## BaPb2S3 in Immm, no. 71
BLYP results
formation energy: -1.32 eV per atom

## SrMg2H6 in P-31m, -1.5% biaxial strain in the (11-20) plane
LDA results
volume: 12.1 Å³ per atom

## hexagonal molybdenum(IV) telluride, +1.2% shear strain between [11-20] and [0001]
HISS+SOC results
theoretical band gap: 1.14 eV
experiment: unstrained MoTe2 (2H, P63/mmc): band gap 0.88 eV (300 K, infrared measurement at ambient conditions)

## PtGe in R-3m
HSE results
theoretical band gap: 0.00 eV
experiment: PtGe (Pnma): band gap 0 eV (a metal, no gap)

## InAl3Sb4 in P3m1, +3% biaxial strain in the (11-20) plane
PET-OMat-S (machine-learned potential) results
volume: 33.1 Å³ per atom

## HfZr2TaN4 in P3m1
rev-vdW-DF2 results
density of states within about 0.2 eV of the Fermi level: 0.342 states/eV per atom

## Na4BrCl3 in Amm2
HSE06+BSE results
binding energy of the lowest direct exciton: 1.320 eV
energy of the lowest bright exciton: 4.256 eV
refractive index at 589 nm with excitons: 1.650

## NbIr in P2/m, no. 10
r²SCAN results
density: 14.89 g/cm³
mean distance to the nearest neighbour: 2.760 Å
lattice constant a: 4.879 Å
lattice constant b: 2.844 Å
lattice constant c: 7.112 Å
β of the conventional cell: 104.8 °
experiment: NbIr (L1_0, P4/mmm): density 15.2 g/cm³